Calculated properties

crystal & symmetry & case & method & remark & result & experiment \\
\hline
SnInBaH & #156 & gallium at the indium position (GaIn), x_Ga = 16.7% & hybrid DFT (HSE06) & - & calculated widest gap in the density of states around E$_{F}$ 0.714 eV; calculated E$_{LUMO}$ − E$_{HOMO}$ 0.714 eV & - \\
Sn$_{2}$Al$_{3}$CoSc$_{3}$ & #157 & neutral antisite tin on the scandium sublattice (SnSc), 27-atom supercell, referenced to the pure elements & r2SCAN+rVV10 & - & defect formation energy 2.74 eV & - \\
WNaKO$_{2}$F$_{4}$ & #129 & nitrogen at the oxygen position (NO) (site 1 of 2), x_N = 25% & DFT (r2SCAN) & - & net spin magnetisation per cell 1 μ_B; maximum site-projected spin moment 0.522 μ_B & - \\
ScHfCo2 & P4/mmm & - & DFT (r2SCAN) & - & enthalpy of formation -0.41 eV/atom & - \\
Ga$_{3}$Pt$_{2}$Y$_{2}$ & #2 & - & DFT (r2SCAN) & - & DOS within ~0.4 eV of E$_{F}$ 0.523 states/eV per atom & - \\
MnBiO$_{3}$(001) & #62 & slab thickness = 5.4 Å & hybrid DFT (HSE06) & - & VBM depth below vacuum 5.25 eV & - \\
Co$_{5}$Ir$_{2}$Ru$_{3}$ & #156 & - & PBEsol+DMFT & - & largest lasting magnetic moment of any d shell in the paramagnetic regime 0.875 μ_B; maximum equal-time d-shell moment 1.649 μ_B & - \\
ZnGeN$_{2}$(11$\bar{2}$0) & #160 & slab thickness = 9.6 Å & hybrid DFT (HSE06) & - & calculated bandgap energy 1.36 eV & bulk ZnGeN2 (Pna21): band gap 3.2 eV \\
Sn$_{2}$Nb(100) & #140 & slab thickness = 10.3 Å & SCAN+rVV10 & - & work function 4.67 eV & - \\
ordered Hf$_{0.6}$Zr$_{0.4}$S$_{0.8}$Se$_{1.2}$ & - & bismuth at the hafnium position (BiHf) (next to 6 Se) in a sheet, 1-in-6 replacement & TASK & doubtful: the moment doesn't fit the electron count, so bands are partly filled on this k-mesh & net spin magnetisation per cell 0.667 μ_B; maximum site-projected spin moment 0.095 μ_B & - \\
YAg2Si2 & I4/mmm & Ti substituting for Y, 1 in 5 & DFT (r2SCAN) & doubtful & net spin magnetisation per cell 1.189 μ_B & - \\
Mg$_{3}$Ni$_{2}$Sr & #191 & - & PET-OMat-S (machine-learned potential) & - & elastic modulus C$_{44}$ 36.43 GPa; ν$_{VRH}$ 0.273; isotropic aggregate V$_{P}$ 4.780 km/s; transverse sound velocity v$_{t}$ of the polycrystalline aggregate 2.673 km/s; elastic Debye temperature θ$_{D}$ 322.4 K & - \\
Bi$_{2}$AuAs & #160 & tin at the bismuth position (SnBi) (site 1 of 2), x_Sn = 7.14% & DFT-PBEsol & - & DOS within ~0.4 eV of E$_{F}$ 0.438 states/eV per atom & - \\
Sn$_{3}$Au$_{6}$Pd$_{7}$ & #123 & neutral vacancy on the tin sublattice (VSn) (next to 4 Au and 8 Pd), 32-atom supercell & DFT (r2SCAN) & - & avg. 1NN radial relaxation around the defect (+ outward, − inward) -0.058 Å; displacement d$_{max}$ of the most displaced host atom 0.173 Å & - \\
ordered GeSb$_{2}$S$_{1.5}$Te$_{2.5}$ & #8 & neutral vacancy on the tellurium sublattice (VTe) (site 4 of 5), 42-atom supercell, referenced to the pure elements & DFT (LDA) & doubtful: it includes the strain energy of another functional's geometry & defect formation energy 1.54 eV & - \\
VYO$_{4}$ & #63 & - & hybrid DFT (HSE06) & - & calculated widest gap in the density of states around E$_{F}$ 4.988 eV; calculated E$_{LUMO}$ − E$_{HOMO}$ 4.988 eV & VYO4 (I41/amd): band gap 3.78 eV (optical absorption) \\